We ran r2SCAN+rVV10 on NaAc2FeSe6 (Fm-3m) and found that its formation energy is -1.2 eV per atom.
We ran HSE06 on Zn2Mg2SSe3 (P3m1) and found that its formation energy is -1.2 eV per atom.
When GaInPAs (Ima2) is calculated with HSE06, the formation energy is -0.4 eV per atom.
When KAgF2 (Pmma) is calculated with r2SCAN, the formation energy is -2.0 eV per atom.
We ran PBEsol on Rb2TlScCl6 (P4/mmm) and found that its formation energy is -1.7 eV per atom.
We ran r2SCAN on lutetium phosphate (P4/nbm) and found that its formation energy is -3.2 eV per atom. In experiments on LuPO4 (I41/amd), the formation enthalpy is -1956 kJ/mol (powder, 298.15 K, oxide-melt solution calorimetry).
When In4GaPAs4 (Imm2) is calculated with vdW-DF2, the formation energy is -0.2 eV per atom.
We ran PBEsol on Ba2LaRuO6 (P-1) and found that its formation energy is -2.5 eV per atom.
When Ag8CuBi3 (P3m1) is calculated with SevenNet-0 (machine-learned potential), the formation energy is 0.2 eV per atom.
We ran r2SCAN+D3(BJ) on ScInS3 (Cmc2_1) and found that its formation energy is -1.5 eV per atom.
We ran HSE06 on HfCu4Zn (F-43m) (remark: doubtful: it includes the strain energy of another functional's geometry) and found that its formation energy is -0.1 eV per atom.
When LaScO3 (P3m1) is calculated with MACE-MPA-0 (machine-learned potential), the formation energy is -3.5 eV per atom.
We ran BLYP on Ba2Zn7Al (P-4m2) (remark: doubtful: it includes the strain energy of another functional's geometry) and found that its formation energy is -0.3 eV per atom.
We ran PET-OMat-S (machine-learned potential) on BaSrIrZn6 (P3m1) (remark: doubtful: it relaxed to a cell whose proportions differ from the given one's by over 8%) and found that its formation energy is -0.2 eV per atom.
When W3Nb3Pt2 (Pmm2) is calculated with AM05 (remark: doubtful: it includes the strain energy of another functional's geometry), the formation energy is -0.2 eV per atom.
When Zr3PtS8 (P-3m1) is calculated with MACE-MPA-0 (machine-learned potential) (remark: doubtful: it includes the strain energy of another functional's geometry), the formation energy is -1.2 eV per atom.
We ran r2SCAN+rVV10 on Ti4AlN3 (P63/mmc) (remark: doubtful: it includes the strain energy of another functional's geometry) and found that its formation energy is -1.7 eV per atom.
When Co2Ni2CuRu2 (Pm) is calculated with r2SCAN, the formation energy is 0.2 eV per atom.
When Pd2Cu3In3 (P-62m) is calculated with PBEsol, the formation energy is -0.2 eV per atom.
We ran PET-OMat-S+D3(BJ) (machine-learned potential) on As2S3 (Pnma) and found that its formation energy is -0.2 eV per atom. When As2S3 (orpiment, P21/c) is measured, the formation enthalpy is -88.7 kJ/mol (single crystal, 298 K).
We ran PBEsol on LiCoFeO3 (C2) (remark: doubtful: it relaxed to a cell whose proportions differ from the given one's by over 8%) and found that its formation energy is -1.3 eV per atom.
We ran LDA on MnNi2Al4 (R-3m) (remark: doubtful: it includes the strain energy of another functional's geometry) and found that its formation energy is -0.5 eV per atom.
When ZrCuGa (P6_3/mmc) is calculated with PBEsol, the formation energy is -0.5 eV per atom.
When Cu2Hf3Si4 (C2/m) is calculated with PET-OMat-S (machine-learned potential), the formation energy is -0.5 eV per atom.